Computed values

PET-OMAD-S (machine-learned potential) gives an atomically thin sheet of ZrS2 a softest optical mode frequency at q = 0 (negative if unstable) of 149.2 1/cm.
DFT (r2SCAN) gives Mn3PO7 (space group R3m, No. 160) a softest optical mode frequency at q = 0 (negative if unstable) of -90.26 1/cm.
DFT (PBEsol) gives rhombohedral BaTiO3 (+1.5% biaxial strain in the (0001) plane) a softest optical mode frequency at q = 0 (negative if unstable) of 154.3 1/cm, an average electronic part of the relative permittivity of 5.797, a n_avg (long-wavelength limit, mean over directions) of 2.408 and a birefringence (ne − no) of -0.134. In experiments on unstrained BaTiO3 (P4mm), the size of the birefringence is 0.064 (single crystal, at 600 nm). In experiments on unstrained BaTiO3 (perovskite), the refractive index is 2.4 (single crystal, n0). In experiments on unstrained BaTiO3 (tetragonal perovskite, P4mm), the electronic permittivity is 5.3 (single crystal, ellipsometry).
DFT (r2SCAN) gives 2H-AlP (-2.4% biaxial strain in the (11-20) plane) a softest optical mode frequency at q = 0 (negative if unstable) of 103.7 1/cm.
GFN1-xTB (tight binding) predicts that HfTaSi8C10 (space group Cm) has a softest optical mode frequency at q = 0 (negative if unstable) of 86.92 1/cm.
DFT (PBEsol) predicts that Li3In (space group I4/mmm, No. 139) (on the lattice of Li3Al) has a softest optical mode frequency at q = 0 (negative if unstable) of 160.8 1/cm.
PET-OMat-S (machine-learned potential) gives WNi (space group R-3m, No. 166) a softest optical mode frequency at q = 0 (negative if unstable) of 103.8 1/cm.
DFT (PBE) predicts that hexagonal GaP has a softest optical mode frequency at q = 0 (negative if unstable) of 74.63 1/cm.
PET-OMat-S (machine-learned potential) gives GeSe2 (space group I-42d, No. 122) (+3% uniaxial strain along [001]) a softest optical mode frequency at q = 0 (negative if unstable) of 46.16 1/cm.
MACE-MPA-0 (machine-learned potential) gives TaHfC (space group P3m1, No. 156) a softest optical mode frequency at q = 0 (negative if unstable) of 104.5 1/cm.
DFT (PBEsol) predicts that Ir2TlSn2 (space group P-3m1, No. 164) has a softest optical mode frequency at q = 0 (negative if unstable) of 64.62 1/cm.
optB88-vdW gives 1T-HfSe2 (space group P-3m1, No. 164) (+1.5% shear strain between [11-20] and [0001]) a softest optical mode frequency at q = 0 (negative if unstable) of 95.76 1/cm.